First-principles data

* tetragonal Pt₂Si (I4/mmm, #139), at a pressure of 8 GPa: DFT (PBE) calculated energy gap 0.00 eV
* rhombohedral VMo₂B₆ (R3̄m, #166): DFT (PBEsol) calculated energy gap 0.00 eV
* trigonal SrGaSnH (P3m1, #156), (0001)-plane biaxial strain: +1.6%, cell clamped out of plane: PBE+D3(BJ) calculated energy gap 0.31 eV
* tetragonal Pt₂CuAg (P4/mmm, #123): LDA (VWN) calculated energy gap 0.00 eV
* ZnSiN2 (P3m1), +1% biaxial strain in the (10-10) plane: GLLB-SC calculated energy gap 1.79 eV
* tetragonal ScYN₂ (P4/nmm, #129): vdW-DF calculated energy gap 0.17 eV
* GaInN2 (R3m): mBJ calculated energy gap 1.28 eV; vs observed: In0.5Ga0.5N (alloy, wurtzite, P63mc): band gap 1.75 eV (film, 295 K, optical absorption)
* rhombohedral GeC (R3̄m, #166), biaxially strained by +2.4% in the (0001) plane: GFN1-xTB (tight binding) calculated energy gap 1.05 eV
* cubic Na₄I₃F (Pm3̄m, #221): HSE06@PBE calculated energy gap 4.98 eV
* zinc blende InP (F4̄3m, #216), at a pressure of 6 GPa: DFT (PBEsol) calculated energy gap 0.96 eV; vs observed: InP (cubic (-43m), F-43m) at ambient pressure: band gap 1.35 eV
* matlockite-type BaFCl: DFT (PBE) calculated energy gap 5.45 eV
* Al4P3As (R3m): PBE0 calculated energy gap 2.68 eV
* half-Heusler TiNiSn (F-43m): GW (G₀W₀@PBE) calculated energy gap 0.72 eV
* trigonal SiC (P3m1, #156), (0001)-plane biaxial strain: +1.5%, cell clamped out of plane: GW (G₀W₀@PBE) calculated energy gap 1.45 eV; vs observed: unstrained SiC (3C): band gap 2.3 eV (indirect; same value listed for 0 K and room temperature)
* B1 CaS, biaxially strained by +1.5% in the (001) plane: PBE0 calculated energy gap 4.32 eV; vs observed: unstrained CaS (Fm-3m): band gap 4.4 eV
* B3 AlP, at a pressure of 1.5 GPa: HSE06 hybrid DFT calculated energy gap 2.34 eV; vs observed: AlP (zincblende, F-43m) at ambient pressure: band gap 2.45 eV (298 K, indirect)